Compound & Symmetry & Case & measured & Method & Remark & Result \\
\hline
Mg4SSeTe2 & P-42m & +1% biaxial strain in the (001) plane, other dimensions held & - & LDA & - & energy relative to the unstrained cell 1.571 meV/atom; mean in-plane stress, positive in tension 0.966 GPa \\
Mn$_{6}$InGaC$_{2}$ & P4/mmm, tetragonal & +3% biaxial strain in the (001) plane, other dimensions held & - & MACE-MPA-0 (machine-learned potential) & - & energy relative to the unstrained cell 23.20 meV/atom; mean in-plane stress, positive in tension 9.475 GPa \\
GaAlNAs & Pmm2, orthorhombic & - & - & PBEsol & - & density of states within about 0.2 eV of the Fermi level 0.169 states/eV per atom; mean Fermi velocity 4.896 10⁵ m/s \\
Al$_{5}$Sb$_{4}$Bi & R3m, rhombohedral & - & - & PET-OMat-S+D3(BJ) (machine-learned potential) & - & formation energy 0.00 eV/atom \\
FeCoNi & Imm2, orthorhombic & -2% uniaxial strain along [100] & - & MACE-MPA-0 (machine-learned potential) & - & energy relative to the unstrained cell 3.058 meV/atom; uniaxial stress, positive in tension -4.613 GPa \\
Pt$_{3}$Fe & Cmmm, orthorhombic & +3% biaxial strain in the (001) plane & unstrained Pt3Fe (Pm-3m): volume 14.42 Å³/atom (diffraction) & MEAM (force field) & - & volume 14.7 Å³/atom \\
SnSi$_{4}$CGe$_{4}$ & Cm, monoclinic & +0.8% biaxial strain in the (001) plane & - & r²SCAN & - & longest distance from Sn to its first shell of neighbours 2.250 Å; strain normal to the (001) plane -0.467 % \\
NbRe2 & I4/mmm & - & - & optB88-vdW & doubtful & mean Fermi velocity 5.825 10⁵ m/s \\